Calculated properties

| Formula | Space group | experiment | Method | K_0 [GPa] |
|---|---|---|---|---|
| Cr4ZnGaC2 | P-6m2 | - | r²SCAN | 135 |
| strontium zirconium oxide (SrZr5O11) | Cmcm, orthorhombic | - | r²SCAN | 158 |
| strontium gallium oxide (Sr3Ga2O6) | I4/mmm, tetragonal | - | r²SCAN | 126 |
| stannite SnFeCu2S4 | - | - | r²SCAN | 76 |
| InTi4N3 | P63/mmc | - | r²SCAN | 203 |
| vanadium ruthenium nitride (V2RuN) | P6_3/mmc, hexagonal | - | r²SCAN | 289 |
| Ti2TaC | C2/m | - | r²SCAN | 171 |
| Ti2Si2O7 | C2/m | - | r²SCAN | 175 |
| cadmium beryllium telluride (CdBe4Te5) | I-4, tetragonal | - | r2SCAN+rVV10 | 56 |
| ordered Ba0.5Sr0.5CuO2 | P4/mmm, tetragonal | - | r2SCAN+U | 117 |
| Ag5Al6 | C2/m | - | r²SCAN | 102 |
| joséite-A (Bi4TeS2) | - | - | r2SCAN+rVV10 | 39 |
| calcium yttrium selenide (CaY3Se4) | I4/mmm, tetragonal | - | r2SCAN+rVV10 | 79 |
| hafnium iron silicide (Hf2FeSi2) | C2/m, monoclinic | - | r²SCAN | 154 |
| neodymium yttrium chloride (NdYCl3) | C2/m, monoclinic | - | r2SCAN+rVV10 | 33 |
| Sm-Pd-Al compound SmPd2Al3 | P6/mmm, hexagonal | - | r²SCAN | 121 |
| 1T-ZrS2 | P-3m1 | bulk modulus 32.7 GPa (powder, synchrotron XRD without pressure medium) | r2SCAN+D4 | 34 |
| scandium gallium oxide (Sc3GaO6) | R-3, rhombohedral | - | r²SCAN | 190 |
| Hf3CN2 | Immm, orthorhombic | - | r²SCAN | 269 |
| magnesium nickel niobium oxide (Mg2NiNb2O8) | C2/c, monoclinic | - | r²SCAN | 158 |
| AcHg2O | P4/nmm | - | r²SCAN | 55 |
| aluminum telluride (Al2Te3) | Cc, monoclinic | - | r2SCAN+rVV10 | 31 |